derived from AMSET without the carriers' screening of phonons (r2SCAN's bands fitted to HSE06's, with spin-orbit coupling), and from the phonons' Boltzmann equation (r2SCAN) run on strontium gallium sulfide (Cccm, orthorhombic) finished: peak figure of merit with electrons at 600 K for the lattice scaled from 300 K = 0.13
DFT-r2SCAN run on Na₂Au₃Ge (R3̄m, rhombohedral) finished: formation energy = -0.33 eV per atom
r2SCAN+rVV10 run on H3O2 (C2/c) finished: formation energy = -0.86 eV per atom
r2SCAN+rVV10 run on BiTaO4 (Pnna) finished: calculated band gap = 3.52 eV; vs measured: BiTaO4 (P-1): band gap = 3.06 eV (powder, UV-vis diffuse reflectance)
DFT-r2SCAN run on ordered W₀.₈₇₅Mo₀.₁₂₅ (R3̄m, rhombohedral) finished: volume = 15.9 Å³ per atom
r2SCAN's bands fitted to HSE06's (with spin-orbit coupling) run on B1 rubidium bromide finished: band gap of the bands used, in HSE06 with spin-orbit coupling = 5.27 eV
r2SCAN+rVV10 run on SrP₂(101̄) slab (P2₁/c, monoclinic) finished: surface energy = 0.84 J/m²
HSE06 with spin-orbit coupling where it matters, averaged at 300 K run on Sn(SCN)2 (P-1) finished: mean hole mass in HSE06 = 0.99 mₑ
r2SCAN+rVV10, from the optical spectrum run on HfZnAl₂ (P4/mmm, tetragonal) finished: plasma energy of the free electrons = 5.92 eV
DFT-r2SCAN run on ScS (P63/mmc) finished: product of λ and the phonons' mean square energy in r2SCAN, with any correction for spin-orbit coupling = 201 meV², logarithmic mean energy of the phonons that couple = 23.0 meV
DFT-PBEsol run on Al₃Se₄ (P4̄3m, cubic) finished: volume = 23.9 Å³ per atom
DFT-r2SCAN run on YU2Ni9 (R-3m) finished: volume = 13.8 Å³ per atom
r2SCAN+rVV10 run on Ca2PbO4 (Pbam), (101) surface finished: surface energy = 1.23 J/m²
r2SCANh run on R-niobia finished: formation energy = -2.90 eV per atom; vs measured: Nb2O5 (high-temperature form, P2/m): formation enthalpy = -454 kcal/mol (298 K)
r2SCAN with independent particles and G0W0's gap, at long wavelengths run on mercury(I) tungstate (C2/c, monoclinic), gap: G0W0, wavelength: 589, thickness: 500 finished: long-wave refractive index by independent particles = 2.27, long-wave birefringence by independent particles = 0.377
DFT-HSE06 run on ordered Cd₀.₂Zn₀.₈Te (P3m1, trigonal) finished: magnetic moment = 0.00 μB per atom
r2SCAN+rVV10 run on disilicon dinitride oxide (Cmc2₁, orthorhombic) finished: shear modulus = 101 GPa, Young's modulus = 239 GPa; vs measured: shear modulus = 100 GPa (ceramic, extrapolated to zero porosity, MgO additive, ultrasonic phase comparison), Young's modulus = 216.5 GPa (polycrystal, 100% dense, ultrasonic pulse-echo overlap and resonance)
Eliashberg theory (on r2SCAN's linear response, with PBEsol's spin-orbit correction) run on dihafnium silicide (I4/mcm, tetragonal) finished: Sommerfeld coefficient γ in r2SCAN, with any correction for spin-orbit coupling = 3.64 mJ/(mol K²), superconducting temperature by anisotropic Eliashberg theory in r2SCAN, with any correction for spin-orbit coupling = 0.0 K, electron-phonon coupling λ = 0.25, superconducting temperature by isotropic Eliashberg theory in r2SCAN, with any correction for spin-orbit coupling = 0.0 K, product of λ and the phonons' mean square energy in r2SCAN, with any correction for spin-orbit coupling = 105 meV², logarithmic mean energy of the phonons that couple = 16.7 meV
DFT-r2SCAN run on Ba3Pd6Pb5 (Immm) finished: formation energy = -0.57 eV per atom
DFT-PBEsol run on rock-salt hafnium monocarbide finished: resistivity at 300 K of a square wire 8 nm wide, with spin-orbit coupling = 45.1 μΩ cm
vdW-DF-cx run on ZrGeTe₄ (Cmc2₁, orthorhombic) finished: formation energy = -0.53 eV per atom
Boltzmann equation in r2SCAN run on BiCu₃Se₄ (I4̄2m, tetragonal) finished: share of the lattice thermal conductivity that is tunnelling between modes at 300 K by the Boltzmann equation in r2SCAN = 4.21 %, mean width of the phonons, as a share of their frequency, at 300 K by the Boltzmann equation in r2SCAN = 2.61 %
DFT-r2SCAN run on Sr2Pt6Zn3 (R-3c) finished: calculated band gap = 0.00 eV
G0W0@r2SCAN run on Ag₂AlBS₄ (I4̄, tetragonal) finished: complexity factor of the electrons by G0W0 = 0.9, assured complexity factor of the electrons by G0W0 = 0.9, assured density-of-states mass of the electrons by G0W0 = 0.24 mₑ
r2SCAN+rVV10 run on SrPdTeO₆ (P3̄1c, trigonal) finished: bulk modulus = 109 GPa
DFT-r2SCAN run on CoSO4 (Cmcm) finished: magnetic moment = 0.00 μB per atom
r2SCAN+rVV10 with the gap of HSE06, with independent particles run on ordered Sn₀.₇₅Ge₀.₂₅Te (R3m, rhombohedral) finished: film's extinction coefficient k at 248 nm = 2.04, film's refractive index n at 248 nm = 0.84
DFT-r2SCAN run on YOsB₂ (Pnma, orthorhombic) finished: volume = 12.4 Å³ per atom
DFT-r2SCAN run on BaAu₂S₂ (I4₁/amd, tetragonal) finished: volume = 27.1 Å³ per atom; vs measured: volume = 26.10 Å³/atom (293 K, diffraction)
DFT-r2SCAN run on YRhGe2 (Immm), (100) surface finished: work function = 4.28 eV
DFT-r2SCAN run on MgBe2Te3 (Imm2) finished: electronic permittivity by r2SCAN = 6.28
Boltzmann equation in the hybrid HSE06 run on Y₂Sc₂Tl₂O (I4/mmm, tetragonal) (remark: without scattering by electrons; metallic, and in good metals electrons carry most of the heat; the lattice part leaves out scattering by electrons, so may be too high) finished: ratio of the best direction's lattice thermal conductivity to the worst's at 300 K by the Boltzmann equation in HSE06 = 3.53, lattice thermal conductivity in its worst direction at 300 K by the Boltzmann equation in HSE06 = 2.56 W/(m K), mean lattice thermal conductivity at 300 K by the Boltzmann equation in HSE06 = 6.86 W/(m K), mean lattice thermal conductivity in HSE06 at 300 K in grains of 20 nm = 2.48 W/(m K)